According to HSE06@PBE, the (100) surface of HfZrO4 (I-4m2) (8.0 Å film) has an electron affinity (EA) of 2.05 eV. According to GGA-PBEsol, the (110) surface plane of 3C-SiC (film thickness: 15.5 Å, termination: H) has a calculated E_gap of 1.57 eV. Experiment gives bulk SiC (3C, F-43m) a band gap of 2.2 eV (298 K). At the PBE0@PBE level, the (100) surface plane of α-cristobalite SiO2 (5.1 Å thick film) shows a calculated E_gap of 8.32 eV. In the lab, bulk SiO2 (quartz, P3121) shows a band gap of 9.0 eV (approximate). According to GGA-PBE, Zn substituting for Ga (site 5 of 6) in Ga3As2Bi (P1) (1 in 12) has a calculated occupied-unoccupied gap of 0.000 eV. According to GGA-PBEsol, the (010) surface plane of marcasite-type CuSe2 (12.2 Å thick film) has a surface energy of 0.28 J/m². According to GGA-PBE, the (010) surface of LaTaO4 (Cmc21) (7.5 Å film) has a surface energy of 0.64 J/m². At the revPBE level, Ta2TiHfSi8 (Cm) shows an electronic density of states near the Fermi level (within about 0.4 eV) of 0.407 states/eV per atom. At the r2SCAN+D3(BJ) level, Mo2W2TeS3Se4 (Pm) shows a hole conductivity effective mass (directional harmonic mean) of 0.923 mₑ and an enthalpy of mixing ΔH_mix from the Pm end members WMoS2Se2 and WMoTe2Se2 of 10.48 meV/atom. According to GGA-PBEsol, SnNiCu2 (Pmmn) has an atomic volume of 13.3 Å³/atom. In the lab, SnNiCu2 (Fm-3m) shows a volume of 13.26 Å³/atom (diffraction). At the WC level, the (11-20) surface of AgCu (R-3m) (8.3 Å film) (remark: doubtful: the k-mesh, or the interpolation on it, may be too coarse) shows an E_vac − EF of 4.14 eV. According to LDA, AlGaIn2N4 (Cm) has an average distance from Ga to its 4 nearest neighbors of 1.962 Å and an average distance from In to its 4 nearest neighbors of 2.116 Å. At the HSE level, Al3Ga2In3N8 (Pm) shows a calculated widest DOS gap near the Fermi level EF of 2.321 eV and a calculated occupied-unoccupied gap of 2.321 eV. According to GGA-PBE, a neutral Ta-on-W antisite in a sheet of TaNbW2S8 (36-atom cell) has an E_vac − EF of 5.89 eV. At the GGA-PBE level, Co2PdSi6 (P-3m1) shows a calculated E_gap of 0.00 eV. According to r²SCAN, the (11-20) surface plane of CuNaAs (P6_3/mmc) (6.1 Å thick film) has an electronic density of states near the Fermi level (within about 0.2 eV) of 1.202 states/eV per atom. According to HSE, InScN2 (Pmmn) has a calculated E_gap of 3.02 eV.